Formula; Space group; Case; Functional; Result; experimental value
AlYTe₂; Pm; -; GGA-PBEsol; "lattice constant a 4.161 angstrom; lattice constant b 4.254 angstrom; lattice constant c 6.125 angstrom; mass per unit volume 6.042 g cm⁻³; mean nearest-neighbour distance 2.840 angstrom; β (conventional cell) 109.9 °"; -
SnGe₃Si₆; Imm2; +1.5% isotropic strain within the (100) plane; r²SCAN; "lattice constant a 3.941 angstrom; lattice constant b 4.026 angstrom; lattice constant c 28.56 angstrom; mass per unit volume 3.702 g cm⁻³; mean nearest-neighbour distance 2.426 angstrom; shortest bond length from Ge to its first coordination sphere 2.414 angstrom"; -
ZnTi₃N₂; P6₃/mmc; -; r²SCAN; "lattice constant a 3.024 angstrom; lattice constant c 17.97 angstrom; mass per unit volume 5.530 g cm⁻³; mean nearest-neighbour distance 2.182 angstrom"; -
Ga₂In₂PAs₃; P3m1; at p = 4 GPa; HSE; "lattice constant a 4.039 angstrom; lattice constant c 13.41 angstrom; mass per unit volume 5.478 g cm⁻³; mean nearest-neighbour distance 2.452 angstrom; shortest bond length from As to its first coordination sphere 2.416 angstrom; longest As bond length in the first coordination shell 2.593 angstrom"; -
Ir2PdGa3; P4/mmm; -; r²SCAN; "lattice constant a 2.918 angstrom; lattice constant c 9.947 angstrom; mass per unit volume 13.73 g cm⁻³; mean nearest-neighbour distance 2.632 angstrom; mean bond length at the Ga site for 12-fold coordination 2.737 angstrom"; -
GaRuSr₂N; P4/mmm; -; r²SCAN; "lattice constant a 5.374 angstrom; lattice constant c 3.804 angstrom; mass per unit volume 5.442 g cm⁻³; mean nearest-neighbour distance 2.494 angstrom"; -
tetragonal ZnP₂; -; -1.5% strain applied along the [001] axis; r²SCAN; "lattice constant a 5.080 angstrom; lattice constant c 18.16 angstrom; mass per unit volume 3.610 g cm⁻³; mean nearest-neighbour distance 2.225 angstrom; shortest bond length from Zn to its first coordination sphere 2.335 angstrom; longest Zn bond length in the first coordination shell 2.391 angstrom"; "unstrained ZnP2 (P43212): a = 5.073, c = 18.57 Å (quoted from Bodnar et al.); unstrained ZnP2 (tetragonal, P41212): density = 3.51 g/cm³"
Ga₂In₂STe₃; P3m1; +1.5% isotropic strain within the (0001) plane; r²SCAN+D3(BJ); "lattice constant a 4.146 angstrom; lattice constant c 16.84 angstrom; mass per unit volume 5.192 g cm⁻³; mean nearest-neighbour distance 2.627 angstrom; shortest bond length from Ga to its first coordination sphere 2.431 angstrom; longest Ga bond length in the first coordination shell 2.688 angstrom"; -
Ta₃ZrB₄; Pmm2; -; r²SCAN; "lattice constant a 3.170 angstrom; lattice constant b 3.325 angstrom; lattice constant c 8.922 angstrom; mass per unit volume 11.96 g cm⁻³; mean nearest-neighbour distance 2.151 angstrom"; -
Pb5Se4Te; R-3m; +2% biaxial strain in the (0001) plane; HSE; "lattice constant a 4.499 angstrom; lattice constant c 52.96 angstrom; mass per unit volume 7.938 g cm⁻³; mean nearest-neighbour distance 3.127 angstrom; shortest bond length from Pb to its first coordination sphere 3.110 angstrom; longest Pb bond length in the first coordination shell 3.245 angstrom"; -
NaK₂RbBr₄; P2/m; +3% isotropic strain within the (001) plane; r²SCAN; "lattice constant a 8.245 angstrom; lattice constant b 4.767 angstrom; lattice constant c 7.854 angstrom; mass per unit volume 2.906 g cm⁻³; mean nearest-neighbour distance 3.247 angstrom; shortest bond length from Br to its first coordination sphere 3.171 angstrom"; -
MoLi₃O₃F₃; R3; at p = 6 GPa; r²SCAN; "lattice constant a 4.917 angstrom; lattice constant c 13.53 angstrom; mass per unit volume 3.901 g cm⁻³; mean nearest-neighbour distance 1.849 angstrom; shortest bond length from Mo to its first coordination sphere 1.739 angstrom; longest Mo bond length in the first coordination shell 1.739 angstrom"; -
Zn₂HgMg₂Te₅; R3m; at p = 1 GPa; HSE; "lattice constant a 4.457 angstrom; lattice constant c 54.79 angstrom; mass per unit volume 5.380 g cm⁻³; mean nearest-neighbour distance 2.710 angstrom; shortest bond length from Hg to its first coordination sphere 2.786 angstrom; longest Hg bond length in the first coordination shell 2.799 angstrom"; -
GeSb₂S₄; R3̄m; -; r²SCAN+rVV10; "lattice constant a 3.865 angstrom; lattice constant c 37.28 angstrom; mass per unit volume 4.590 g cm⁻³; mean nearest-neighbour distance 2.673 angstrom; shortest bond length from Ge to its first coordination sphere 2.703 angstrom; longest Ge bond length in the first coordination shell 2.703 angstrom"; -
CaGeTe₂; R3̄m; at p = 4 GPa; r²SCAN; "lattice constant a 4.253 angstrom; lattice constant c 21.25 angstrom; mass per unit volume 5.506 g cm⁻³; mean nearest-neighbour distance 2.995 angstrom; shortest bond length from Ca to its first coordination sphere 3.096 angstrom; longest Ca bond length in the first coordination shell 3.096 angstrom"; -
CaLaS2; P4/mmm; -; r²SCAN; "lattice constant a 4.104 angstrom; lattice constant c 5.816 angstrom; mass per unit volume 4.120 g cm⁻³; mean nearest-neighbour distance 2.902 angstrom"; -
SnPb₂Br₆; R3̄m; -; r²SCAN+rVV10; "lattice constant a 4.374 angstrom; lattice constant c 56.47 angstrom; mass per unit volume 5.390 g cm⁻³; mean nearest-neighbour distance 3.026 angstrom; shortest bond length from Br to its first coordination sphere 3.002 angstrom; longest Br bond length in the first coordination shell 3.039 angstrom"; -
Al4AsSbBi2; P2/m; -; GGA-PBEsol; "lattice constant a 6.808 angstrom; lattice constant b 3.895 angstrom; lattice constant c 7.283 angstrom; mass per unit volume 6.522 g cm⁻³; mean nearest-neighbour distance 2.756 angstrom; β (conventional cell) 107.7 °"; -
Pt₅Rh; P4/mmm; -; r²SCAN; "lattice constant a 2.766 angstrom; lattice constant c 11.78 angstrom; mass per unit volume 19.86 g cm⁻³; mean nearest-neighbour distance 2.743 angstrom; mean bond length at the Rh site for 12-fold coordination 2.735 angstrom"; -
MnAu2Ga; Fm-3m; -; r²SCAN; "lattice constant a 6.405 angstrom; mass per unit volume 13.11 g cm⁻³; mean nearest-neighbour distance 2.773 angstrom; shortest bond length from Au to its first coordination sphere 2.773 angstrom; longest Au bond length in the first coordination shell 2.773 angstrom"; -
As₂O₃; Fdd2; -; GGA-PBEsol; "lattice constant a 4.783 angstrom; lattice constant b 16.99 angstrom; lattice constant c 9.080 angstrom; mass per unit volume 3.561 g cm⁻³; mean nearest-neighbour distance 1.804 angstrom"; As2O3 (cubic, Fd-3m): density = 3.87 g/cm³
Cd₂MgSe₃; Cmc2₁; -2% isotropic strain within the (001) plane; HSE; "lattice constant a 12.65 angstrom; lattice constant b 7.303 angstrom; lattice constant c 7.128 angstrom; mass per unit volume 4.902 g cm⁻³; mean nearest-neighbour distance 2.580 angstrom; shortest bond length from Cd to its first coordination sphere 2.637 angstrom"; -
GeSi₃; P3m1; at p = 4 GPa; r²SCAN; "lattice constant a 3.813 angstrom; lattice constant c 6.310 angstrom; mass per unit volume 3.278 g cm⁻³; mean nearest-neighbour distance 2.338 angstrom; shortest bond length from Ge to its first coordination sphere 2.351 angstrom; longest Ge bond length in the first coordination shell 2.380 angstrom"; -
PdV₂BaO₈; P3̄; +1% isotropic strain within the (112̄0) plane; r²SCAN; "lattice constant a 5.179 angstrom; lattice constant c 7.489 angstrom; mass per unit volume 4.557 g cm⁻³; mean nearest-neighbour distance 1.829 angstrom; shortest bond length from V to its first coordination sphere 1.657 angstrom; longest V bond length in the first coordination shell 1.735 angstrom"; -